We ran r2SCAN on trigonal InNaGeF6 (No. 149) (remark: doubtful: two programs disagree under PBEsol) and found that its calculated smallest direct gap is 4.317 eV. We ran HSE06 on orthorhombic Cd4MgSSe4 (No. 44) and found that its calculated smallest direct gap is 1.860 eV. We ran r2SCAN on rhombohedral Ga4HgAs4S (No. 160) and found that its mean electron mass is 0.05 m_e. When tetragonal PdCoZr4 (No. 123) is calculated with HSE06 (remark: doubtful), the energy of formation is -0.44 eV/atom. When tetragonal CuRu2Hf3 (No. 123) is calculated with HSE06, the lowest optical phonon at the zone centre (negative if imaginary) is 70.96 cm⁻¹. We ran r2SCAN on beta-NaFeO2-type ZnGeN2 (-1% uniaxial strain along [100]) (remark: without LO-TO splitting) and found that its top optical phonon is 788 cm-1. In the lab, unstrained ZnGeN2 (Pna21) shows a highest zone-centre phonon of 785.9 cm⁻¹ (single crystal, polarized micro-Raman). We ran r2SCAN on tetragonal FeMn2Nb3 (No. 123) (remark: without LO-TO splitting) and found that its top optical phonon is 286 cm-1. We ran r2SCAN+rVV10 on Y2SeS (R3m) and found that its calculated band gap is 0.00 eV. When tetragonal TiZr2HfO8 (No. 111) (-1% biaxial strain in the (100) plane) is calculated with RS-DDH, the calculated smallest direct gap is 5.444 eV. When orthorhombic Mo2HfN (No. 65) is calculated with HSE03, the lowest optical phonon at the zone centre (negative if imaginary) is 103.6 cm⁻¹. We ran PBEsol on tetragonal ordered Hf0.75Zr0.25O2 (No. 115) (-1.5% biaxial strain in the (100) plane) and found that its energy relative to the unstrained cell is 4.895 meV/atom and its mean in-plane stress, positive in tension is -4.902 GPa. We ran PBE0 on hexagonal GaInZn4O7 (No. 194) (-3.6% biaxial strain in the (11-20) plane) and found that its calculated band gap is 3.53 eV. As measured, GaInZn4O7 (amorphous) has an optical gap of 2.85 eV (298 K, nominal target composition, film Zn content differs, Tauc plot). When triclinic LiGe2H3O5 (No. 1) is calculated with DD-RSH-CAM, the calculated band gap is 5.89 eV. We ran r2SCAN on BaZnH2O2At2 (Cm) and found that its mean electron mass is 0.30 m_e. We ran r2SCAN on monoclinic Zn2Rb2OSe2 (No. 12) (-1% uniaxial strain along [100]) and found that its static permittivity is 9.5. We ran r2SCAN on orthorhombic ZnCuRuZr (No. 47) and found that its volume is 15.0 Å³/atom.